Simulation summary

[GGA-PBE] FeSe (Fm-3m) (remark: not the ground state): atomic volume = 17.1 Å^3/atom [measured: FeSe (P4/nmm): volume = 19.68 Å³/atom (293 K, diffraction)]
[GGA-PBE] orthorhombic NaLaZr2O6 (Imm2): ΔH_f = -3.21 eV atom⁻¹